First-principles data

Formula & Symmetry & Case & Functional & Remark & Result & measured \\
\hline
Hf$_2$Ti$_5$N$_7$ & C2/m, No. 12 & C2/m ordering, 43% unlike pairs & PET-OMat-S (machine-learned potential) & - & relative energy vs. the C2/m ordering with 52% heteroatomic pairs -7.876 meV/atom & - \\
Cu$_3$NbSe$_2$S$_2$ & Cmm2, No. 35 & biaxial ε$_∥$ = +1%, (001) plane & r2SCAN & - & a-axis length 7.840 Å; b 8.090 Å; c-axis length 5.553 Å; calculated density 4.768 g/cm³; mean nearest-neighbour (NN) spacing 2.355 Å; min. Se–1NN distance 2.440 Å & - \\
HfZrP2Cl2 & - & sheet & HSE06@PBE & doubtful & EA 4.20 eV & - \\
monoclinic ZnWO$_4$ & - & under uniaxial strain of +1.5% in the [100] direction & GW (G0W0 from PBE) & - & calculated bandgap 4.32 eV & - \\
SrCaSn2O6 & P4/mmm & - & PBE+U & - & mean atomic volume 13.7 A^3/atom & - \\
CdCoO2 & P-4m2 & - & LDA & not the ground state & mean atomic volume 12.9 A^3/atom & - \\
MnVAsP & P3m1, No. 156 & P = 6 GPa & WC & - & magnetic moment 0.35 μB/atom & - \\
SnWO5 & Pmn21 & -2% biaxial strain in the (001) plane & PBE & - & longest O bond length in the first coordination shell 2.136 Å; out-of-plane strain normal to (001) 2.373 % & - \\
AlC2 & P6/mmm & on the lattice of AlB2 & vdW-DF-C09 & - & calculated bandgap 0.00 eV & - \\
ordered Ba$_{0.5}$Sr$_{0.5}$PbO$_3$ & Fm$\bar{3}$m, No. 225 & - & PBEsol & without LO-TO splitting & highest Γ-point phonon frequency 676 cm⁻¹ & - \\
HfZrVN$_3$ & Imm2, No. 44 & biaxial ε$_∥$ = +1%, (001) plane & SevenNet-l3i5 (machine-learned potential) & - & E(ε) − E(0) 2.739 meV/atom; ⟨σ$_∥$⟩ (tension positive) 3.940 GPa & - \\
Na$_2$WO$_4$ & Fd$\bar{3}$m, No. 227 & P = 10 GPa & PBE & - & mean atomic volume 12.3 A^3/atom & Na2WO4 (Fd-3m) at ambient pressure: volume = 13.59 Å³/atom (298 K, diffraction) \\
GeSiC & P3m1, No. 156 & - & revTPSS & doubtful: it includes the strain energy of another functional's geometry & ΔE$_f$ 1.14 eV per atom & - \\
tetragonal PbTiO$_3$ & P4mm, No. 99 & +2% biaxial (001) strain at constant perpendicular cell length & PBE0 & - & calculated bandgap 3.69 eV & - \\
Al & Fm-3m & - & RPBE & - & compression modulus 85 GPa & bulk modulus = 75.5 GPa (293 K, 99.99% purity) \\
NaMg$_4$Sc & F$\bar{4}$3m, No. 216 & under uniaxial strain of +1.2% in the [111] direction & PBEsol & - & density of states N(E) averaged over approximately E$_F$ ± 0.2 eV 0.874 states/eV per atom; E(ε) − E(0) 0.770 meV/atom; uniaxial stress σ (positive in tension) 0.843 GPa & - \\
Zr$_2$AlN MAX phase & - & +2.4% biaxial (0001) strain at constant perpendicular cell length & PBE & - & density of states N(E) averaged over approximately E$_F$ ± 0.2 eV 0.403 states/eV per atom; E(ε) − E(0) 19.37 meV/atom; ⟨σ$_∥$⟩ (tension positive) 7.370 GPa & - \\
Al$_2$Te$_3$ & R3, No. 146 & - & LDA & - & hole effective mass m$_h$* harmonically averaged over directions 0.424 m0 & - \\
ordered CdSe$_{0.5}$Te$_{0.5}$ & R3m, No. 160 & biaxial ε$_∥$ = +1.2%, (0001) plane & PET-OMat-S+D3(BJ) (machine-learned potential) & - & E(ε) − E(0) 2.032 meV/atom; ⟨σ$_∥$⟩ (tension positive) 0.867 GPa & - \\
Li2CuAs & Fm-3m & - & PW91 & - & density of states N(E) averaged over approximately E$_F$ ± 0.2 eV 0.308 states/eV per atom; ⟨v$_F$⟩ 5.523 10⁵ m/s & - \\
AlB2-type VB$_2$ & P6/mmm, No. 191 & under uniaxial strain of -1.6% in the [1$\bar{1}$00] direction & PBE & - & density of states N(E) averaged over approximately E$_F$ ± 0.2 eV 0.415 states/eV per atom; ⟨v$_F$⟩ 4.807 10⁵ m/s; E(ε) − E(0) 4.047 meV/atom; uniaxial stress σ (positive in tension) -10.52 GPa & - \\
cubic MgPb$_2$TeO$_6$ & - & - & SevenNet-l3i5 (machine-learned potential) & - & mean atomic volume 13.2 A^3/atom & volume = 12.72 Å³/atom (diffraction) \\
rock-salt SnS & Fm-3m & at 2 GPa & LDA (VWN)+SOC & - & calculated bandgap 0.18 eV & SnS (orthorhombic, Pnma) at ambient pressure: band gap = 1.1 eV (approximate) \\
Fe & Fm$\bar{3}$m, No. 225 & - & r2SCAN & doubtful & elastic stiffness c11 91.28 GPa; elastic stiffness c12 192.4 GPa; elastic stiffness c44 65.87 GPa; maximum spin magnetic moment on a single atom 2.877 μ_B & Fe (γ (fcc)): ordered moment = 0.7 μB (for Fe, precipitates in fcc copper, 1.5-4.6 K, neutron diffraction) \\